Simulation summary

Calculations on Ti2V2CN3 (Cmmm) with GGA-PBEsol yield a mean density of states in a window of roughly ±0.2 eV centred on E_F of 0.517 states/eV per atom.
With HSE, we obtain for NpZn3 (Pm-3m) (remark: not the ground state) a magnetic moment of 0.00 Bohr magnetons per atom.
With Stillinger-Weber (force field), we obtain for Cd5SSeTe3 (R3m) (+3% biaxial strain in the (0001) plane) an energy difference ΔE with respect to the unstrained lattice of 15.63 meV per atom and an average of the two in-plane principal stresses (tension taken as positive) of 2.636 GPa.
Calculations on CsAgCdTe2 (I-4m2) with mTASK yield a median photon energy hν for optical transitions of 6.136 eV.
Calculations on Mg4PdRh (Cmmm) with PET-OMat-S (machine-learned potential) (remark: without LO-TO splitting) yield a top zone-centre optical mode of 304 cm^-1.
With HSE, we obtain for LiNaPb2Cl6 (R3) (R3 site ordering, fraction of unlike pairs = 100%) a calculated VBM–CBM gap of 4.78 eV.
With r²SCAN, we obtain for CoPd2Ni9 (I4/mmm) (I4/mmm site ordering, fraction of unlike pairs = 67%) a mean density of states in a window of roughly ±0.4 eV centred on E_F of 0.999 states/eV per atom, a spin polarization ratio near the Fermi energy of -71.30 %, a max. atomic spin moment m_s of 1.967 μB and a total energy with respect to the P4/mmm-ordered phase of 8.917 meV per atom.
Calculations on PdNiSn (P4/nmm) with HSE (remark: doubtful: the cell is unstable against strain in DFT) yield a polycrystalline shear modulus in the Voigt-Reuss-Hill approximation of 16.09 GPa, a VRH-averaged elastic modulus E of 46.54 GPa, an elastic stiffness coefficient c11 of 164.3 GPa, an elastic stiffness coefficient c12 of 145.6 GPa, an elastic stiffness coefficient c13 of 117.0 GPa and an elastic stiffness coefficient c33 of 220.6 GPa.
With MACE-MPA-0 (machine-learned potential), we obtain for Ti2CoN2 (I4/mmm) an elastic stiffness coefficient c44 of 100.7 GPa, a ν_H of 0.282, a polycrystalline P-wave velocity of 8.196 km/s, a polycrystalline transverse sound velocity of 4.517 km/s and a θ_D from elastic constants of 693.8 K.
With HSE, we obtain for HfNb2Cu (P4/mmm) a calculated VBM–CBM gap of 0.00 eV.
With DFT-LDA, we obtain for L12 ScIr3 (external pressure of 2 GPa) a bulk modulus K of 298 GPa.
With r²SCAN, we obtain for AlCoAg14 (Cmmm) a mean density of states in a window of roughly ±0.4 eV centred on E_F of 0.364 states/eV per atom, a spin polarization ratio near the Fermi energy of -31.24 % and a max. atomic spin moment m_s of 1.967 μB.
Calculations on γ′-Co4N ((001)-plane biaxial strain: +0.75%) with PBEsol+SOC yield a mean density of states in a window of roughly ±0.2 eV centred on E_F of 1.364 states/eV per atom, a max. atomic spin moment m_s of 1.908 μB and a max. abs. orbital moment on a single atom of 0.149 μB. In the lab, Co4N (Pm-3m) shows an ordered moment of 1.48 μB (film, for Co, 300 K, XMCD).
With vdW-DF-cx, we obtain for TiCoPtAl (F-43m) a mean density of states in a window of roughly ±0.2 eV centred on E_F of 0.884 states/eV per atom, an average Fermi velocity of 2.261 10⁵ m/s, a spin polarization ratio near the Fermi energy of -14.52 % and a max. atomic spin moment m_s of 1.128 μB.
With HSE, we obtain for Cr3Co4Sn2 (P-3m1) (remark: not the ground state) a mean density of states in a window of roughly ±0.2 eV centred on E_F of 0.293 states/eV per atom, a spin polarization ratio near the Fermi energy of 51.26 % and a max. atomic spin moment m_s of 3.579 μB.
With PET-MAD-S 1.6 (machine-learned potential), we obtain for Al6AsP5 (Cm) a formation enthalpy of -0.71 eV atom⁻¹.
With revTPSS, we obtain for MgCoIrSn (F-43m) a calculated VBM–CBM gap of 0.00 eV.
Calculations on NiZnC4N4 (P42/mcm) (external pressure of 3 GPa) with GGA-PBEsol yield a conduction-band effective mass of 1.68 m0.
Calculations on Li2BeSnSe4 (I-4) (external pressure of 1.5 GPa) with HSE06+BSE yield an index of refraction n at a wavelength of 589 nm accounting for electron-hole attraction of 2.744.
Calculations on Zr4N (Cmce) with MACE-MPA-0 (machine-learned potential) yield a softest optical mode frequency at q = 0 (negative if unstable) of 65.62 cm^-1.
Calculations on B2 MnPd (Pm-3m) (+2.4% equibiaxial strain in (001), other strain components zero) with r²SCAN (remark: not the ground state) yield a mean density of states in a window of roughly ±0.2 eV centred on E_F of 0.480 states/eV per atom, an average Fermi velocity of 5.689 10⁵ m/s, a spin polarization ratio near the Fermi energy of -39.87 %, a max. atomic spin moment m_s of 4.308 μB, a μ_orb of the most magnetic element of 0.000 μB and an average of the two in-plane principal stresses (tension taken as positive) of 5.003 GPa. When unstrained MnPd (P4/mmm) is measured, the ordered moment is 4.4 μB (for Mn, neutron diffraction).
With LC-ωPBE, we obtain for S (C2/c) (external pressure of 6 GPa) a calculated smallest direct gap of 7.503 eV.
Calculations on Mn5Pd (Pmmm) with GGA-PBEsol yield a formation enthalpy of 0.09 eV atom⁻¹.
Calculations on Zn4Cu3 (I4/mmm) (+1.5% [110] uniaxial strain) with r²SCAN yield a mean density of states in a window of roughly ±0.2 eV centred on E_F of 0.216 states/eV per atom, an energy difference ΔE with respect to the unstrained lattice of 1.570 meV per atom and a uniaxial stress (+ tensile, − compressive) of 2.591 GPa.